Computed values

crystal	space group	system	measured	functional	remark	result
trigonal ZrSeTe	P3m1	two-dimensional crystal, 2-layer	-	PBE+SOC	doubtful	electron work function 4.86 eV
(11-20)-oriented rhombohedral NiAl surface	R-3m	5.4-Å-thick slab	-	EAM (force field)	-	surface energy γ 1.74 J m-2
AuBr	-	two-dimensional crystal	-	DFT (r2SCAN)	-	valence band maximum below the vacuum level 5.64 eV
(110)-oriented cubic double perovskite Ba2YNbO6 surface	-	12.0-Å-thick slab	-	HSE06@PBE	-	valence band maximum below the vacuum level 6.38 eV
rhombohedral CaZn3O4	R3m	-	-	HSE06+D3(BJ)	-	calculated largest gap near EF 2.664 eV; calculated occupied-unoccupied gap 2.664 eV
hexagonal WP	P-6m2	-	-	DFT (PBEsol)	-	N(E) within ~0.2 eV of EF 0.377 states/eV per atom; average Fermi velocity 6.888 10⁵ m/s
tetragonal Na6AsPS8	P-4	-	-	DFT (PBEsol)	-	heat of formation -0.84 eV atom⁻¹
triclinic Ru3Ga4	P-1	neutral gallium-site vacancy (VGa) (7-fold site), Ga-rich environment, 35 atoms per supercell	-	MACE-MPA-0 (machine-learned potential)	-	defect formation energy 2.17 eV
rhombohedral KBiTe2	R-3m	arsenic-for-tellurium substitution (AsTe), biaxial ε∥ = -0.8% on (0001), doping level 1/14	-	DFT (PBE)	-	total spin magnetic moment of the cell 0.992 Bohr magnetons; largest atomic spin magnetic moment 0.151 Bohr magnetons
(001)-oriented orthorhombic Ru2Pt surface	Immm	4.1-Å-thick slab	-	DFT (PBE)	-	N(E) within ~0.2 eV of EF 1.769 states/eV per atom
monoclinic YNbO4	P21	-	-	DFT (PBE)	-	static k value 21.7
monoclinic GaSe	C2/m	two-dimensional crystal, 3-layer	-	r²SCAN+D3(BJ)	-	direction-averaged hole mass mh (harmonic mean) 0.910 m_0
Ag2Ti2SiGe	Pmn21	neutral Ti vacancy (7-fold site), 24-atom cell, from the pure elements	-	PET-OMat-S (machine-learned potential)	-	defect formation energy 1.71 eV
CuO	-	(101) slab, approximately 8 Å thick	-	DFT (PBE)	-	electron work function 5.40 eV
trigonal ordered CdSe0.5Te0.5	P3m1	-	-	DFT (PBEsol)	-	volume per atom 31.2 Å3/atom
(110)-oriented tetragonal Fe2PtPd surface	P4/mmm	5.8-Å-thick slab	-	DFT (PBE)	-	N(E) within ~0.2 eV of EF 0.923 states/eV per atom; electron spin polarization in an energy window around EF -67.21 %; largest atomic spin magnetic moment 3.163 Bohr magnetons
(11-20)-oriented trigonal ordered Hg0.5Zn0.5Se surface	P3m1	8.3-Å-thick slab	-	DFT (PBEsol)	-	surface energy γ 0.19 J m-2
MgCdZnTe3	P3m1	(11-20) surface, 9.1 Å film	-	HSE06@PBE	-	EA 3.45 eV
(11-20)-oriented trigonal ordered Cd0.5Hg0.5S0.5Se0.5 surface	P3m1	8.6-Å-thick slab	-	Stillinger-Weber (force field)	-	surface energy γ 0.70 J m-2
(11-20)-oriented trigonal ZnGeN2 surface	P3m1	7.9-Å-thick slab	-	DFT (PBE)	doubtful: it includes the strain energy of another functional's geometry	surface energy γ 1.07 J m-2
orthorhombic ordered Al0.5In0.25Ga0.25Te	I222	-	-	DFT (PBE)	doubtful: the cell and its end members may not have kept one structure	mixing energy relative to In3GaTe4 and Al3GaTe4 in the I-42m structure -51.56 meV per atom
w-BN	P63mc	-	BN (hexagonal (layered), P63/mmc): smallest direct gap = 6.42 eV (film, 300 K, photocurrent excitation spectroscopy)	HSE06@PBE	-	calculated direct band gap 9.989 eV
monoclinic KLiMnO2	C2/m	-	-	DFT-LDA	-	largest atomic spin magnetic moment 4.158 Bohr magnetons
VP	-	(10-10) film, about 8 Å thick, with S for the outermost P	-	DFT (PBEsol)	doubtful	net magnetic moment μ 0.11 μ_B/atom
(11-20)-oriented hexagonal ordered KCd0.5Zn0.5Bi surface	P-6m2	4.8-Å-thick slab	-	DFT (PBE)	-	calculated Eg 0.99 eV
orthorhombic VO2	Pnma	nitrogen-for-oxygen substitution (N_O) (2-fold site), site fraction 1/16	-	DFT (PBEsol)	-	total spin magnetic moment of the cell 6.916 Bohr magnetons; largest atomic spin magnetic moment 0.712 Bohr magnetons
YScInN3	P3m1	(11-20) surface, 8.4 Å film	-	revPBE	-	valence band maximum below the vacuum level 3.11 eV
Ti2IrNiSi2	Pmn21	(100) surface, 7.4 Å film	-	DFT (r2SCAN)	-	surface energy γ 2.63 J m-2
(001)-oriented orthorhombic SrCaGe surface	Pnma	13.8-Å-thick slab	-	DFT (PBE)	-	surface energy γ 0.61 J m-2
HfZr2Sn3Se12	-	two-dimensional crystal	-	DFT (PBE)	-	N(E) within ~0.4 eV of EF 0.228 states/eV per atom; mixing energy relative to isostructural HfSnSe4 and ZrSnSe4 sheets 0.015 meV per atom
monoclinic Sn3SSe5	Cm	two-dimensional crystal, 4-layer	-	PBEsol+D3	-	direction-averaged hole mass mh (harmonic mean) 0.391 m_0
hexagonal Laves phase ScOs2	-	hafnium-for-scandium substitution (HfSc), site fraction 1/12	-	DFT (r2SCAN)	-	N(E) within ~0.4 eV of EF 0.847 states/eV per atom